Simulation summary

Na₂TaNbO₆ (space group R3̄, no. 148) (-2% [0001] uniaxial strain) was studied in LDA, where its volume per atom equals 11.4 Å³/atom. WSiC₂ (space group P3m1, no. 156) was studied in SCAN, where its mean density of states in a window of roughly ±0.2 eV centred on E_F equals 0.341 states/eV per atom. Cs2AlGaS4 (space group C2) (-2.4% biaxial strain in the (001) plane) was studied in MS2, where its volume per atom equals 30.3 Å³/atom. rocksalt ScP (space group Fm3̄m, no. 225) was studied in r2SCAN (remark: without LO-TO splitting), where its top zone-centre optical mode equals 305 cm-1. Within LDA, fcc In is found to have a volume per atom of 24.5 Å³/atom. When In (I4/mmm) is measured, the volume is 26.02 Å³/atom (diffraction). LaNbO4 (space group C2/c) (on the lattice of YNbO4) was studied in HSE06@PBE, where its calculated minimum direct energy gap equals 5.855 eV. Measurements on unstrained LaNbO4 (monoclinic fergusonite, C2/c) find a band gap of 4.35 eV (powder, UV-vis diffuse reflectance). CsRbMn₂F₈ (space group P4/nmm, no. 129) was studied in PBE+U, where its volume per atom equals 16.6 Å³/atom. Within HSE06, W2Se3Te (space group P-6m2) (P3m1 order with 15% unlike pairs) (remark: doubtful: it includes the strain energy of another functional's geometry) is found to have an E − E(P3m1 order, 6% unlike pairs) of 1.121 meV per atom. Within PBE, In₂AlSbAs₂ (space group Imm2, no. 44) is found to have a formation enthalpy of -0.25 eV per atom. Co₂₀In₃B₆ (space group Fm3̄m, no. 225) was studied in PBE, where its volume per atom equals 10.4 Å³/atom. BaEuGe₄P₄ (space group P4₂mc, no. 105) was studied in PBE+U, where its volume per atom equals 24.5 Å³/atom. Within SevenNet-0 (machine-learned potential), Cu₂InAlO₄ (space group C2/m, no. 12) is found to have a bulk elastic modulus of 140 GPa.